How well do first-principles methods describe NbTe4 (P4/mcc)?

Volume
- calculated, optB86b-vdW: 29.31 Å³/atom
- calculated, PET-OMAD-S (machine-learned potential): 28.71 Å³/atom
- calculated, SCAN: 29.75 Å³/atom
- calculated, SevenNet-0 (machine-learned potential): 30.66 Å³/atom
- calculated, PW91: 30.13 Å³/atom
- calculated, N12: 28.25 Å³/atom
- calculated, MACE-MPA-0 (machine-learned potential): 29.46 Å³/atom
- calculated, PET-OMAD-S+D3(BJ) (machine-learned potential): 26.64 Å³/atom
- calculated, DFT (PBEsol): 28.56 Å³/atom
- calculated, DFT (PBE): 30.38 Å³/atom
- calculated, HSE06 hybrid DFT: 29.41 Å³/atom
- calculated, r2SCAN meta-GGA: 30.22 Å³/atom
- calculated, optPBE-vdW: 30.74 Å³/atom
- calculated, DFT-LDA: 27.66 Å³/atom
- measured: 27.67 Å³/atom (diffraction)